We ran PET-OMat-S (machine-learned potential) on Bi3Pu4Sb [Pm-3m] and found that its bulk modulus is 49 GPa.
In the lab, FeN (F-43m) shows a volume of 9.99 Å³/atom (diffraction). When zinc-blende FeN [F-43m] is calculated with vdW-DF3-opt2, the mean atomic volume is 9 Å³/atom.
When a neutral Ti-on-Mo antisite (site 1 of 5) in Ti2VMo5N4 [Pmm2] (24-atom cell, from the pure elements) is calculated with PET-MAD-S 1.6 (machine-learned potential), the formation energy E_f is -1.8 eV.
We ran r²SCAN on FInO3Se(001) [P-1] (13.0 Å film) and found that its E_vac − E_CBM is 3.7 eV.
We ran r²SCAN on Cs3Se2Te2 [P-1] (remark: doubtful: it includes the strain energy of another functional's geometry) and found that its formation energy is -0.9 eV/atom.
We ran PET-OMat-S (machine-learned potential) on PPu2Sb [P4/mmm] and found that its PuSb–PuP mixing energy (Fm-3m endmembers as reference) is 143.2 meV/atom.
We ran r²SCAN on Pd2AuZn [P4/mmm] and found that its a-axis lattice constant is 2.948 angstrom and its lattice parameter c is 6.930 angstrom.
We ran r²SCAN on Ti-site Ta (TaTi) in Ni3Sn-type InTi3 (1 in 18) and found that its a-axis lattice constant is 5.912 angstrom, its lattice parameter c is 4.773 angstrom, its average distance from the impurity site to the 12 nearest atoms is 2.942 angstrom and its volume change per atom is 0.051 %.
When a (010)-oriented film of Au5Cu (about 8 Å thick ({11-20} on the underlying hexagonal axes)) is calculated with GGA-PBEsol, the electron work function is 5.1 eV.
When a neutral Cu interstitial in LaCu2Ga3 [P6/mmm] (36-atom cell) is calculated with GGA-PBEsol, the D(E) averaged from about 0.4 eV below to about 0.4 eV above EF is 0.329 states/eV per atom.
When Cu5MgSc6(010) [Cmmm] (13.8 Å film) is calculated with HSE, the calculated bandgap energy is 0.0 eV.
When Cr-site Sn (SnCr) (site 2 of 4) in Cr2MoN4W [P3m1] (25% Sn) is calculated with HISS, the D(E) averaged from about 0.4 eV below to about 0.4 eV above EF is 0.220 states/eV per atom, the degree of spin polarisation around EF is -26.31 %, the total spin magnetic moment of the cell is 7.867 μ_B and the largest on-site spin moment is 2.607 μ_B.
When C-site P (PC) (next to 3 Hf and 3 Zr) in C2Hf2N3Zr3 [R3m] (1 in 8) is calculated with DFT-LDA, the D(E) averaged from about 0.4 eV below to about 0.4 eV above EF is 0.255 states/eV per atom.
When Cd-site Zn (ZnCd) in CdHg3Se4 [I-42m] (1 in 4) is calculated with DFT-LDA (remark: doubtful: it includes the strain energy of another functional's geometry), the substitution energy E_sub is 0.0 eV.
We ran r²SCAN+D4 on a neutral In-on-As antisite (site 2 of 4) in In5AlAs4Sb2 [P3m1] (36-atom cell, from the pure elements) (remark: doubtful: it includes the strain energy of another functional's geometry) and found that its formation energy E_f is 2.4 eV.
Experimentally, undoped MgSiN2 (Pna21) has a band gap of 5.6 eV (X-ray emission and absorption). We ran HSE on Si-site Be (BeSi) in orthorhombic magnesium silicon nitride (1 in 8) and found that its calculated widest band gap in the vicinity of the Fermi level is 3.897 eV, its calculated energy gap between occupied and unoccupied states is 0.880 eV, its total spin magnetic moment of the cell is 2 μ_B and its largest on-site spin moment is 0.440 μ_B.
When the neutral Ca self-interstitial (Ca_i) in CaIn9Sc2 [P4/mmm] (24-atom cell, from the pure elements) is calculated with DFT-LDA (remark: doubtful: it includes the strain energy of another functional's geometry), the formation energy E_f is 0.9 eV.
When the neutral N vacancy (VN) (site 2 of 3) in N5Ta3W2 [P-6m2] (40-atom cell) is calculated with HSE, the D(E) averaged from about 0.4 eV below to about 0.4 eV above EF is 0.240 states/eV per atom.
We ran r²SCAN+rVV10 on In-site Sn (SnIn) (site 2 of 2) in Al3As6GaIn2 [P3m1] (1 in 8) (remark: doubtful: it includes the strain energy of another functional's geometry) and found that its substitution energy E_sub is 1.3 eV.
We ran HSE on a (0001)-oriented film of cobalt(III) selenide (Co2Se3) (about 10 Å thick, with Cr for the outermost Co) (remark: doubtful: the cells may differ in a second way, such as a distortion that only some of them made, so their differences needn't come from the stated change) and found that its electron work function is 5.9 eV.
When Al-site Mg (MgAl) in zinc aluminum selenide (ZnAl2Se4) [I-42m] (1 in 10) is calculated with PET-OMat-S (machine-learned potential), the substitution energy E_sub is 0.2 eV.
When N-site Cl (ClN) (site 8 of 8) in MoN8Ta2W5 [P1] (1 in 16) is calculated with r²SCAN (remark: doubtful: the cells may differ in a second way, such as a distortion that only some of them made, so their differences needn't come from the stated change), the D(E) averaged from about 0.4 eV below to about 0.4 eV above EF is 0.351 states/eV per atom.
When NbS3Se3Ta3 [Pm] is calculated with r²SCAN, the bulk modulus is 77 GPa.
When Al substituting for Ge in a sheet of GeSe (11.1% Al) is calculated with r²SCAN (remark: doubtful), the electron work function is 3.5 eV.
When Sb2SeY3(11-20) [P-3m1] (6.4 Å film) is calculated with r²SCAN, the D(E) averaged from about 0.2 eV below to about 0.2 eV above EF is 0.451 states/eV per atom.
When Mo2S2Se4Ta [Cm] is calculated with r²SCAN+D3(BJ), the D(E) averaged from about 0.4 eV below to about 0.4 eV above EF is 0.325 states/eV per atom and the TaMo2Se6–TaMo2S6 mixing energy (Cm endmembers as reference) is -2.955 meV/atom.
We ran HSE on ZrTi7C4 [Pm] and found that its D(E) averaged from about 0.4 eV below to about 0.4 eV above EF is 0.478 states/eV per atom.
We ran HSE on BiCaIn2 [P4/mmm] and found that its D(E) averaged from about 0.4 eV below to about 0.4 eV above EF is 0.389 states/eV per atom.
We ran r²SCAN on Ga3Ti5(101) [I4/mcm] (11.1 Å film) (remark: doubtful) and found that its D(E) averaged from about 0.2 eV below to about 0.2 eV above EF is 0.629 states/eV per atom, its degree of spin polarisation around EF is 11.49 % and its largest on-site spin moment is 1.266 μ_B.
When GeLa2Ru2Si [P4mm] is calculated with GGA-PBEsol, the bulk modulus is 79 GPa.
When chalcopyrite silver indium sulfide [I-42d] is calculated with revTPSS (remark: doubtful: it includes the strain energy of another functional's geometry), the formation energy is -0.3 eV/atom.
We ran r²SCAN on the neutral Mg vacancy (VMg) in AlCuMg3PdY3 [P3] (27-atom cell, from the pure elements) and found that its formation energy E_f is 1.7 eV.